Crystal  Space group  Case  Functional  Computed Eg [eV]  observed
YTeCl  -  two-dimensional crystal  HSE06  2.67  -
MgCd4S4Te  No. 44  -  HSE06  1.62  -
CoRh8  No. 139  at 4 GPa  PBEsol  0.00  -
Cu2NbVO6  R3  -3% uniaxial strain along [0001]  r2SCAN0  2.35  -
AuMn4Ta  No. 216  -  HSE06  0.00  -
HfTi3CN3  No. 123  +1.5% uniaxial strain along [110]  HSE06  0.00  -
Pb4CdS5  No. 139  -2% uniaxial strain along [100]  evGW@r2SCAN  1.13  -
manganese carbodiimide  No. 187  -  HSE06  2.65  MnCN2 (R-3m): band gap = 3.4 eV (powder, 295 K, N K-edge X-ray emission and absorption)
C10H5Cl2NO2  No. 2  at 1 GPa  PBE0  4.54  -
In8As7Sb  P-4m2  -  HSE06  0.30  -
Zn2Mg2SeTe3  No. 115  -  GW (G₀W₀@HSE06)  3.14  -
scandium digermanide  No. 63  -2.4% biaxial strain in the (001) plane, other dimensions held  HSE06  0.00  unstrained ScGe2 (Cmcm): band gap = 0 eV (a metal, no gap)